Computed values

formula & symmetry & system & method & remark & B$_0$ [GPa] & lab value \\
\hline
manganese tetraboride & P2$_1$/c & - & AM05 & - & 293 & bulk modulus 254 GPa (monoclinic, Peierls-distorted, synchrotron powder X-ray diffraction in diamond anvil cell) \\
zhangpeishanite (barium fluorochloride) & - & at the r2SCAN geometry & RPA & - & 52 & bulk modulus 62 GPa \\
CeOs$_4$P$_{12}$ & Im$\bar{3}$ & - & r2SCAN+D4 & - & 193 & bulk modulus 150 GPa (filled skutterudite, LaFe4P12 type, x-ray diffraction) \\
potassium lead chloride & P2$_1$/c & - & rev-vdW-DF2 & it relaxed far from the starting structure & 26 & - \\